Calculated properties

DFT-LDA run on anatase-type ZrO₂(110) surface, film 4.2 angstroms in thickness finished: surface energy γ = 2.0 J/m^2; vs experiment: ZrO2 (monoclinic, P21/c): mean surface energy 1.9 J/m² (surface enthalpy, derived from experimental data)
PET-OMat-S (machine-learned potential) run on TiMoN2 in P-6m2, neutral Ti vacancy, 36-atom cell, from the pure elements finished: ΔE_f = 2.2 eV
GGA-PBEsol run on Ta2NbC3 in Immm, (001) surface, 14.2 Å film finished: mean density of states in a window of roughly ±0.2 eV centred on E_F = 0.422 states/eV per atom
r²SCAN run on AlGa₂B₃N₆(010) surface in Cm, monoclinic, film 8.6 angstroms in thickness (remark: doubtful: the cells may differ in a second way, such as a distortion that only some of them made, so their differences needn't come from the stated change) finished: CBM depth below vacuum = 3.0 eV
DFT-LDA run on Ni-Zn-Ga compound NiZnGa₄ in C2/m, monoclinic, (100) slab, film 6.7 angstroms in thickness (remark: doubtful: it includes the strain energy of another functional's geometry) finished: surface energy γ = 1.0 J/m^2
PBE+D3(BJ) run on In2AlP3 in P3m1, Ge substituting for P (next to 1 Al and 3 In), 1 in 12 (remark: doubtful: the moment doesn't fit the electron count, so bands are partly filled on this k-mesh) finished: net spin magnetisation per cell = 0.515 μB, largest atomic spin magnetic moment = 0.106 μB
GGA-PBE run on Co3Ni2Si10 in C2/m finished: lattice parameter a = 6.585 Å, cell parameter along the b axis = 19.02 Å, unit cell dimension c = 3.797 Å
GGA-PBEsol run on Y₂ScInN₄ (yttrium scandium indium nitride) in R3m, rhombohedral, Inᵢ× center, 32 atoms per supercell, pure elements as reference finished: ΔE_f = 8.6 eV
GGA-PBE run on GeBi₂Te₄, V(Ge)× center in a sheet, 28-atom simulation cell, biaxially strained in-plane by +1%, relative to the pure elements (remark: doubtful: it includes the strain energy of another functional's geometry) finished: ΔE_f = 1.5 eV
PBE+D2 run on C in R3̄m, rhombohedral, 2D slab, 1 monolayer finished: theoretical VBM–CBM gap = 0.0 eV; vs experiment: C (graphene, P6/mmm): band gap 0.0 eV (monolayer)
r²SCAN run on ThCr₂Si₂ (thorium chromium silicide) in I4/mmm, tetragonal, Zr(Th) center, 1 in every 5 substituted (remark: doubtful: it includes the strain energy of another functional's geometry) finished: substitution energy E_sub = 1.1 eV
DFT-LDA run on Al₅PAs₃Sb(112̄0) surface in R3m, rhombohedral, film 8.1 angstroms in thickness finished: surface energy γ = 0.8 J/m^2
r²SCAN run on LiC in Immm, Ga substituting for C, 1 in 16 finished: net spin magnetisation per cell = 1 μB, largest atomic spin magnetic moment = 0.301 μB
GGA-PBEsol run on ordered Si₀.₅Ge₀.₅ in Cm, monoclinic, Si(Ge)× center (site 1 of 6), supercell of 36 atoms, under silicon-rich conditions finished: ΔE_f = 0.2 eV
vdW-DF-cx run on Ti-Pt compound TiPt₃, (111)-oriented slab, thickness of about 9 Å, with substitution of the outermost Pt by Ni finished: mean density of states in a window of roughly ±0.2 eV centred on E_F = 0.684 states/eV per atom
GFN1-xTB (tight binding) run on NbS₂ (niobium sulfide), 2D slab finished: mean density of states in a window of roughly ±0.4 eV centred on E_F = 0.903 states/eV per atom
r²SCAN run on Co-Ni-Cu compound Co₂NiCu₃ in P3̄m1, trigonal finished: mean density of states in a window of roughly ±0.4 eV centred on E_F = 0.669 states/eV per atom, spin polarization near the Fermi level = -59.20 %, largest atomic spin magnetic moment = 1.912 μB
HSE06@PBE run on ordered In₀.₇₅Al₀.₂₅P(112̄0) surface in P3m1, trigonal, film 8.1 angstroms in thickness finished: ionization potential (IP) = 5.9 eV
GGA-PBEsol run on zinc-blende AlP finished: lattice parameter a = 5.476 Å; vs experiment: a = 5.451 Å (cubic)
GGA-PBEsol run on MoFe3 in P63/mmc, neutral Mo-on-Fe antisite, 24-atom cell finished: mean radial displacement of the defect's first coordination shell (positive outward) = 0.055 Å, greatest distance moved by any host atom = 0.158 Å
PBE+D3(BJ) run on W₃MoS₂O₆ in Cm, monoclinic finished: density = 8.380 g/cm3, mean NN distance = 2.096 Å, lattice parameter a = 22.56 Å, cell parameter along the b axis = 2.909 Å, unit cell dimension c = 4.991 Å, β (conventional cell) = 102.2 deg
MACE-MPA-0 (machine-learned potential) run on BaTiO₃ (barium titanium oxide) in Pm, monoclinic, V(O)× center (next to 1 Ti), 30 atoms per supercell, pure elements as reference finished: ΔE_f = 4.9 eV
GGA-PBE run on SrCaZr₂O₆ (strontium calcium zirconium oxide) in I4̄2m, tetragonal finished: electron effective mass = 0.90 m0
r²SCAN+rVV10 run on LiGaS₂ (lithium gallium sulfide), (112̄0)-oriented slab, ~8 Å thick, indexed on the ordered crystal's axes, outermost S replaced by O finished: ionization potential (IP) = 6.0 eV
r²SCAN run on matlockite-type SmOCl finished: formation energy = -3.1 eV atom⁻¹; vs experiment: formation enthalpy -994.9 kJ/mol (powder, average of published experimental values)
GGA-PBEsol run on HfGeSn₄N₈ in Pm, monoclinic finished: average volume per atom = 16 Å³ per atom
GGA-PBE run on hcp Au(101̄0) surface, film 20.2 angstroms in thickness finished: mean density of states in a window of roughly ±0.4 eV centred on E_F = 0.320 states/eV per atom
GGA-PBEsol run on GaAlS₃ (gallium aluminum sulfide) in C2/m, monoclinic finished: lattice parameter a = 15.48 Å, cell parameter along the b axis = 3.629 Å, unit cell dimension c = 6.985 Å, density = 3.347 g/cm3, mean NN distance = 2.289 Å, β (conventional cell) = 102.7 deg
GGA-PBEsol run on Sr-Pt-In compound SrPtIn₂ in Cmcm, orthorhombic, (001) slab, film 4.0 angstroms in thickness (remark: doubtful: it includes the strain energy of another functional's geometry) finished: surface energy γ = 1.1 J/m^2
MACE-MPA-0 (machine-learned potential) run on CdMgHg₂STe₃ in Pm, monoclinic finished: Hill shear modulus = 13.74 GPa, Young's modulus E in the Hill approximation = 36.64 GPa, maximum phonon frequency at Γ (simulation cell) = 287.3 cm⁻¹, excess enthalpy over a mechanical mixture of Pmm2 CdHg₃STe₃ and Pmm2 CdMg₃STe₃ = 9.741 meV atom⁻¹, Poisson's ratio (Hill) = 0.333, longitudinal wave velocity of the polycrystalline aggregate = 3.061 km s⁻¹
r²SCAN+rVV10 run on Sb₄SSe₃Te₂ in Cm, monoclinic, 2D slab, layer count 2 (remark: doubtful) finished: ionization potential (IP) = 5.8 eV
rVV10 run on WSeTe in P63mc, sheet, 2 layers (remark: doubtful) finished: ionization potential (IP) = 4.2 eV